Computed values

Q: What does r2SCAN+rVV10 give for trigonal H2CoO2 in No. 164 (+1.6% equibiaxial strain in (0001))?
A: The magnetization M is 0.60 μB per atom.

Task: estimate the DFT-PBE result for YBaCuFeO5 in P4mm (-1.5% biaxial strain in the (001) plane).
Answer: magnetization M 0.50 μB per atom

Task: estimate the DFT-PBE result for tetragonal FeNi in No. 99 (-1.5% equibiaxial strain in (001)).
Answer: magnetization M 1.56 μB per atom
Experimentally, unstrained Fe0.5Ni0.5 (alloy, Fm-3m) has a saturation moment per atom of 1.65 μB (magnetisation).

Task: estimate the DFT-PBE result for Co9PtNi2 in P4/mmm.
Answer: magnetization M 1.39 μB per atom

Q: What does vdW-DF2 give for orthorhombic Co2Ge in No. 62?
A: The magnetization M is 0.34 μB per atom.

Task: estimate the DFT-PBEsol result for EuPdCdHg in F-43m (on the lattice of EuPdCdZn).
Answer: magnetization M 1.72 μB per atom

Task: estimate the DFT-PBEsol result for monoclinic V2ZrHfO8 in No. 6.
Answer: magnetization M 0.17 μB per atom

Task: estimate the PBE+U result for trigonal Mn3LuLiO8 in No. 156.
Answer: magnetization M 0.69 μB per atom

Task: estimate the DFT-PBEsol result for orthorhombic ZnNi2Mn in No. 47 (+3% shear deformation between [010] and [100]).
Answer: magnetization M 1.09 μB per atom

Task: estimate the DFT-r2SCAN result for hexagonal Sn2NiFe in No. 191 (at p = 12 GPa).
Answer: magnetization M 0.51 μB per atom

Task: estimate the DFT-PBEsol result for CoFeCr4S8 in F-43m (remark: not the ground state; doubtful).
Answer: magnetization M 0.84 μB per atom

Task: estimate the DFT-PBE result for an isolated sheet of Fe2AsI (uniaxial ΔL/L0 = +0.5% along the in-plane direction orthogonal to a shortest lattice vector).
Answer: magnetization M 1.33 μB per atom

Q: What does DFT-HSE06 give for rhombohedral Fe4NiMgO8 in No. 160 (-2.4% equibiaxial strain in (0001)) (remark: not the ground state)?
A: The magnetization M is 1.57 μB per atom.
When Fe4NiMgO8 (alloy, Fd-3m) is measured, the saturation moment per atom is 0.2132 μB (nanostructure, 5 K, SQUID saturation magnetization).

Task: estimate the PW91 result for tetragonal CrN in No. 139 (+2.4% equibiaxial strain in (001)).
Answer: magnetization M 0.00 μB per atom

Q: What does PBE+U give for monoclinic Ni2N2O7 in No. 12?
A: The magnetization M is 0.00 μB per atom.

Task: estimate the DFT-PBEsol result for rhombohedral Co3SeSn2S in No. 160.
Answer: magnetization M 0.13 μB per atom

Task: estimate the DFT-PBE result for C15 Co2Ta.
Answer: magnetization M 0.21 μB per atom

Q: What does DFT-PBE give for orthorhombic MnTaH in No. 38?
A: The magnetization M is 0.49 μB per atom.

Q: What does DFT-r2SCAN give for orthorhombic CoFeMn2 in No. 47 (+0.5% equibiaxial strain in (001))?
A: The magnetization M is 1.71 μB per atom.

Task: estimate the DFT-PBE result for rhombohedral PbEuTe2 in No. 166 (uniaxial strain ε = -0.8% along [0001]).
Answer: magnetization M 1.75 μB per atom

Task: estimate the DFT-PBEsol result for FeCo3 in P-3m1 (P-3m1 order with 25% unlike pairs).
Answer: magnetization M 1.74 μB per atom

Q: What does DFT-PBE give for orthorhombic CoAs in No. 62?
A: The magnetization M is 0.13 μB per atom.

Task: estimate the DFT-PBEsol result for tetragonal In2Mn6CN in No. 123.
Answer: magnetization M 0.78 μB per atom

Task: estimate the DFT-r2SCAN result for orthorhombic V2S5 in No. 65 (relaxed from Cmmm).
Answer: magnetization M 0.01 μB per atom

Task: estimate the DFT-PBEsol result for tetragonal FePbO2 in No. 123.
Answer: magnetization M 0.96 μB per atom

Q: What does DFT (LDA) give for orthorhombic NbV2TiO8 in No. 47 (uniaxial strain ε = +1.6% along [100])?
A: The magnetization M is 0.23 μB per atom.

Task: estimate the DFT-r2SCAN result for cubic VTe2 in No. 205.
Answer: magnetization M 1.00 μB per atom

Q: What does DFT-PBEsol give for monoclinic CoLiF4 in No. 14 (FM)?
A: The magnetization M is 0.67 μB per atom.

Q: What does LAK give for Mn2SSe in P-6m2 (-2% uniaxial strain along [1-100])?
A: The magnetization M is 0.00 μB per atom.

Q: What does DFT-PBE give for Bi2FeAlO6 in R3 (+3.38% shear strain between [0001] and [11-20])?
A: The magnetization M is 0.50 μB per atom.

Task: estimate the DFT-PBEsol result for rhombohedral Fe2BiTiO6 in No. 146.
Answer: magnetization M 0.02 μB per atom

Q: What does PBEsol0 give for rhombohedral SnCu2GeO6 in No. 146?
A: The magnetization M is 0.20 μB per atom.